Simulation summary

Crystal; Space group; Case; Functional; Remark; Result; experimental value
ordered Co2Si0.25Ge0.75; P-6m2; pressurized to 2.5 GPa; PBEsol; -; mean atomic volume 10.8 Å³ per atom; -
Mg3Be3Zn2S8; C2/m; -; WC; -; harmonic mean of the directional hole effective masses 0.783 m_e; -
Cs2KInI6; Fm-3m; (001)-plane biaxial strain: -2.4%; PBEsol; -; electron band mass 0.30 m_e; -
K8SeO3; Pm-3m; -; PBEsol; -; harmonic mean of the directional hole effective masses 4.314 m_e; -
ordered CoGe0.25Si0.75; R3; pressurized to 5 GPa; PBE+rVV10L; -; mean atomic volume 10.9 Å³ per atom; -
gamma-molybdenum monocarbide; P-6m2; -; PBE; -; "N(E) within ~0.2 eV of EF 0.216 states/eV per atom; ⟨vF⟩ 5.550 10⁵ m/s"; -
cubic antiperovskite Ca3NAs; -; -; MACE-MPA-0 (machine-learned potential); -; bulk modulus B0 64 GPa; -
WSO6; P4/mmm; -; PET-OMat-S (machine-learned potential); without LO-TO splitting; highest Γ-point phonon frequency 812 cm-1; -
ordered Hf1.5Ti0.5AlC; P-3m1; +1.5% biaxial strain in (0001), no Poisson relaxation; r2SCAN; -; "mean NN distance 2.419 Å; minimum first-shell distance around Ti 2.180 Å; longest Ti–neighbour distance in the first coordination sphere 2.180 Å"; -
ordered In0.5Al0.5P0.5Sb0.5; Pmm2; (010)-plane biaxial strain: +1.5%; PBE+D3(BJ); -; calculated smallest direct gap 0.294 eV; -
rhombohedral lanthanum ferrite; -; nonmagnetic calculation; LDA; doubtful: it includes the strain energy of another functional's geometry; ΔE relative to the FM-initialized calculation 158.4 meV per Fe atom; -
titanium nitride; -; uniaxial strain ∥ [110]: +0.5%; PET-OMAD-S (machine-learned potential); -; mean atomic volume 9.3 Å³ per atom; unstrained TiN (Fm-3m): volume 9.49 Å³/atom (diffraction)
Y2HfGeO7; Cm; -; LAK; -; electron band mass 0.47 m_e; -
Hf2ZrSnO8; Pmm2; -; r2SCAN; doubtful: it includes the strain energy of another functional's geometry; formation energy per atom -3.31 eV per atom; -
CdBiS2Br; C2/m; -; r2SCAN; -; mean atomic volume 25.4 Å³ per atom; volume 24.94 Å³/atom (293 K, diffraction)
HgFeV3O10; C2/m; -; PBE+U; -; "unit-cell parameter a 23.07 Å; unit-cell edge length b 3.729 Å; c 9.825 Å; conventional-cell β 93.70 °"; -